{"formula": "CaLa2Pd2", "sg": "P4/mbm", "case": "neutral calcium vacancy defect, 30-atom cell, μ_i = μ_i(pure element)", "xc": "PET-OMAD-S (machine-learned potential)", "defect formation energy [eV]": 0.72}
{"formula": "Li2TeS3(001) surface", "sg": "P2_1/c", "case": "7.7 Å slab", "experiment": "bulk Li2TeS3 (P21/c): band gap = 1.95 eV (powder, diffuse reflectance)", "xc": "HSE06", "calculated band gap [eV]": 1.86}
{"formula": "CdZn3Se4", "sg": "Cm", "case": "magnesium at the zinc position (site 1 of 3), 1 in every 12 substituted", "xc": "r2SCAN", "lattice constant a [Å]": 15.21, "lattice constant b [Å]": 4.087, "lattice constant c [Å]": 7.097, "mean distance from the doped site to its 4 nearest neighbours [Å]": 2.549, "change in volume per atom [%]": 0.922}
{"formula": "CaIr2Sn2", "sg": "P4/nmm", "xc": "HSE06", "density of states within about 0.2 eV of the Fermi level [states/eV per atom]": 0.359}